Simulation summary

formula & space group & case & method & remark & result & observed \\
\hline
Hf₄RuAlC₂ & P6̄m2, #187 & - & r2SCAN & - & density 11.36 g/cm3; ⟨dNN⟩ 2.418 Å; lattice parameter a 3.229 Å; lattice parameter c 14.02 Å; average distance from the Hf site to its 3 nearest neighbors 2.278 Å & - \\
dihafnium selenide & P6₃/mmc, #194 & - & optB88-vdW & without LO-TO splitting & highest-frequency Γ mode without LO–TO splitting 204 cm-1 & - \\
manganese aluminum & Pm3̄m, #221 & ε_biax = -0.8% in the (110) plane & LDA & - & theoretical E_gap 0.0 eV & - \\
bismuth selenide bromide & P6₃mc, #186 & +2.25% biaxial strain parallel to (0001), zero out-of-plane strain & r2SCAN+D3(BJ) & - & theoretical minimum vertical band gap 1.628 eV & BiSeBr (Pnma): smallest direct gap 1.54 eV (film, room-temperature photoluminescence peak) \\